According to the RPA on the spins' coupling (on r2SCAN+U's orbitals), Li₄V₃OF₁₁ (space group No. 1) (remark: too small to rank the orders) has a FM stabilisation energy in the random-phase approximation (RPA) of -2 meV per magnetic atom. According to r2SCAN meta-GGA, Ti₄ZnSi₇ (space group No. 119) has a calculated density of 4.38 g/cm3, an energy relative to the most stable decomposition products of 33 meV atom⁻¹, an energy of cohesion of 4.92 eV atom⁻¹ and a density of states at the Fermi energy of 0.37 per eV per atom. At the r2SCAN meta-GGA level, LuFe₄B (space group No. 191) shows a bulk elastic modulus of 162 GPa. According to r2SCAN meta-GGA, KBaBr3 (space group R-3) has a magnetic moment of 0.0 μ_B/atom. At the derived from DFT (r2SCAN) level, wurtz-stannite Cu₂HgSiS₄ shows a band gap of the r2SCAN starting point for G0W0 of 0.76 eV. At the r2SCAN meta-GGA level, fluorite-type PtGa2 (space group Fm-3m) shows an atomic volume of 17 Å3/atom. Experimentally, it has a volume of 17.21 Å³/atom (diffraction). According to r2SCAN meta-GGA, Ga₄SbAs₃ (space group No. 215) has a ΔEf of -0.4 eV atom⁻¹. According to r2SCAN+U+rVV10, Fe₁₁O₁₂ (space group No. 2) has a calculated density of 5.69 g/cm3 and an energy relative to the most stable decomposition products of 34 meV atom⁻¹. According to r2SCAN+rVV10, RbSrCl3 (space group Pm-3m) has a shear modulus of 11 GPa and a Young's modulus (Y) of 29 GPa. According to r2SCAN+rVV10, HfSe₂S (space group No. 11) has a calculated density of 6.86 g/cm3, an energy relative to the most stable decomposition products of -6 meV atom⁻¹ and an energy of cohesion of 5.06 eV atom⁻¹. At the HSE06 hybrid DFT level, SiAsS (space group No. 2) shows a theoretical smallest direct gap of 2.46 eV. According to r2SCAN meta-GGA, GaTiN₂ (space group No. 123) has an atomic volume of 10 Å3/atom. According to r2SCAN+rVV10, CaLaCr₂O₆ (space group No. 31) has a bulk elastic modulus of 204 GPa. At the HSE06 hybrid DFT level, Cs2LiBr3 (space group Cmcm) shows a theoretical bandgap energy of 5.7 eV. At the AFQMC on the volume (with the RPA's size correction and r2SCAN's curve) level, Ca₃PN (space group No. 221) shows an auxiliary-field QMC bulk modulus B of 66.1 GPa and a volume from auxiliary-field quantum Monte Carlo of 20.95 Å3/atom. In the lab, it shows a volume of 21.16 Å³/atom (diffraction). According to r2SCAN+rVV10, cryolite-type Na₃InF₆ has a bulk elastic modulus of 51 GPa. According to GGA-PBEsol, CoIr₃ (space group No. 139) has a calculated density of 20.03 g/cm3, an energy relative to the most stable decomposition products of 6 meV atom⁻¹ and a density of states at the Fermi energy of 1.21 per eV per atom. According to r2SCAN meta-GGA, the (103) surface of HfZrCo4B4 (space group P4/mmm) (no spin) has a specific surface energy of 2.8 J m⁻². According to r2SCAN meta-GGA, Sr₂GeS₄ (space group No. 11) has a theoretical bandgap energy of 2.8 eV. At the UppASD on a fit to orders in HSE06 level, BaFe₂O₄ (space group No. 36) shows an AFM transition temperature T_N (as used in spin dynamics) of 957 K, a highest magnon frequency at room temperature of 28.5 THz and a linewidth of the highest spin-wave mode at room temperature of 1.4 THz. According to r2SCAN+U, MgVF₅ (space group No. 15) has a ΔEf of -3.4 eV atom⁻¹. According to r2SCANh, ZnV₃O₇ (space group No. 62) has a theoretical smallest direct gap of 2.63 eV, a calculated density of 4.13 g/cm3 and an energy relative to the most stable decomposition products of 30 meV atom⁻¹. At the r2SCAN+rVV10 level, LiMn₃S₆ (space group No. 164) shows an atomic volume of 17 Å3/atom. According to r2SCAN meta-GGA, Ho₂Co₂GeC (space group No. 71) has an atomic volume of 17 Å3/atom. At the the RPA on a second structure type (on r2SCAN's orbitals) level, MgPdTe (space group F-43m) shows a RPA total energy of the PbFCl-type polymorph relative to this structure of 58 meV atom⁻¹ and an abs(ΔE_RPA) vs. the PbFCl-type phase of 58 meV atom⁻¹. At the r2SCAN meta-GGA level, Ti₅Hg₂C₃ (space group No. 166) shows a shear modulus of 92 GPa and a Young's modulus (Y) of 230 GPa. At the a learned potential, quasi-harmonic to first order, on a structure that the potential relaxed and DFT didn't level, Zn₄SeS₃ (space group No. 121) shows an average linear thermal expansion coefficient at room temperature (machine-learning potential) of 6.0 10⁻⁶/K, a mean linear thermal expansion coefficient from 300 to 1000 K predicted by a machine-learning potential of 6.8 10⁻⁶/K, an average Grüneisen parameter at room temperature from a machine-learning potential of 0.75, an αV KT (300 K, ML potential) of 1.38 MPa/K, a MLIP-predicted coefficient of thermal expansion αa at room temperature of 6.2 10⁻⁶/K and a linear thermal expansivity parallel to b at room temperature (machine-learned force field) of 6.2 10⁻⁶/K. According to r2SCAN+rVV10, the (10-1) surface of Sn3S4 (space group C2/m) has a specific surface energy of 0.3 J m⁻². According to r2SCAN meta-GGA, the (11-26) surface of LaMg2Ni9 (space group R-3m) has a specific surface energy of 1.7 J m⁻². At the the RPA on formation and cohesion (on r2SCAN's orbitals) level, Be₂Si₂AsP₃ (space group No. 5) shows a cohesive energy E_coh from ACFDT-RPA of 3.96 eV atom⁻¹. At the derived from r2SCAN and from diffusion Monte Carlo on cohesion (with LDA's fixed nodes) level, ScB₃O₆ (space group No. 5) shows a DMC atomization energy per unit volume of 0.594 eV/Å³. According to derived from diffusion Monte Carlo on cohesion (with LDA's fixed nodes) and from the RPA on formation and cohesion (on r2SCAN's orbitals), zinc-blende BeSe (space group F-43m) has a RPA underbinding in the cohesive energy of 0.16 eV atom⁻¹.